First-principles data

| Formula | Space group | Case | Functional | Remark | Result | experiment |
|---|---|---|---|---|---|---|
| ZnTi4N3 | No. 194 | dilute solid solution of hafnium | r2SCAN | - | solution energy of Hf -0.87 eV; enthalpy of solution of Hf at saturation 0.28 eV; misfit volume of Hf 2.7 Å^3 | - |
| Rb3LaSb2O6 (0001) surface | No. 164 | - | r2SCAN | may be polar | surface energy γ 0.47 J m⁻² | - |
| Sr4RhO6 | No. 167 | - | r2SCAN | the magnetic order is undecided | largest site-resolved magnetic moment 0.52 μB; magnetisation μ0M 0.07 T; energy gain of the FM state over the most stable alternative spin configuration 0.0 meV per magnetic atom | ordered moment = 0.66 μB (for Rh, at 3 K, by neutron diffraction, on a polycrystal) |
| CaBi2Ta2O9 | Cmc21 | (311) surface | r2SCAN | - | surface energy γ 1.03 J m⁻² | - |
| Cs2HgSnTe4 | No. 121 | - | HSE06 | - | calculated bandgap energy 1.34 eV | - |
| ZnBeS2 | R3m | - | a hybrid's calculation of manganese's light (HSE06 ΔSCF on r2SCAN+U's structure, scaled to measurement) | - | luminescence energy of divalent manganese 1.954 eV | - |
| HfCo4Al | No. 216 | - | r2SCAN | - | mean atomic volume 12.8 A^3/atom | - |
| lithium nickel vanadate | No. 95 | - | r2SCAN+U | - | shear elastic modulus 73 GPa; Young's modulus (Y) 185 GPa | - |
| Hf2Ge (30-31) surface | No. 189 | - | r2SCAN | - | vacuum work function 3.72 eV | - |
| orthorhombic CaVO3 | No. 62 | - | r2SCAN+U+rVV10 | - | bulk elastic modulus 191 GPa | - |
| hexagonal GST-147 | No. 164 | - | HSE06 | - | calculated Eg^dir 0.59 eV; calculated Eg^SOC 0.15 eV | GeSb4Te7 (amorphous): optical gap = 0.5 eV (film, optical transmission) |
| LuYO2F2 (0001) surface | No. 160 | - | r2SCAN | - | surface energy γ 0.53 J m⁻² | - |